Simulation summary

r²SCAN+D3(BJ) predicts that Bi2OS2 (P4/nmm) (-1.5% biaxial strain in the (110) plane) has a calculated electronic band gap of 1.02 eV. As measured, Bi2OS2 (P4/nmm) has an optical gap of 0.99 eV (from a Tauc plot that assumes a direct transition, at an unstated temperature, by diffuse reflectance, on a powder).
DFT-PBEsol predicts that MoSi2-type Al$_2$Fe (remark: doubtful: it relaxed to a cell whose proportions differ from the given one's by over 8%) has a cell volume per atom of 12.5 A^3/atom.
AK13 gives orthorhombic AsCaMgPSr (Cmc2$_1$, orthorhombic) an average high-frequency dielectric constant of 6.301 and a directionally averaged long-wavelength refractive index of 2.510.
DFT-r2SCAN predicts that orthorhombic F$_7$Ga$_2$K (Cmmm, orthorhombic) (on the lattice of KSc2F7) has a ⟨d$_{NN}$⟩ of 2.116 Å and a mean Ga-site bond distance (CN = 7) of 2.056 Å.
AM05 predicts that monoclinic Ag$_2$S$_3$Si (Cc, monoclinic) (-3% uniaxial strain along [010], other dimensions held) has a calculated electronic band gap of 1.55 eV.
r²SCAN+SOC gives AlB2-type niobium diboride a cell volume per atom of 9.2 A^3/atom.
DFT-r2SCAN predicts that CdAl2SeTe3 (P1) has a shear modulus (VRH average) of 18.13 GPa, a VRH-averaged elastic modulus E of 45.75 GPa, a Poisson's ratio (Hill) of 0.262, a longitudinal sound velocity v$_l$ (polycrystalline) of 3.437 km/s and a transverse sound velocity v$_t$ of the polycrystalline aggregate of 1.952 km/s.
DFT (LDA) predicts that CdI2-type vanadium(II) iodide (+1.5% uniaxial strain along [1-100]) has a cell volume per atom of 30.0 A^3/atom.